{"compound": "trigonal Ca₃N₂", "space_group": "No. 164", "system": "under biaxial strain of -2.4% in the (10-10) plane", "method": "DFT (PBEsol)", "cell volume per atom [Å³/atom]": 17}
{"compound": "zinc-blende AlAs", "space_group": "F-43m", "method": "DFT (r2SCAN)", "cell volume per atom [Å³/atom]": 23, "experiment": "volume 22.67 Å³/atom (diffraction)"}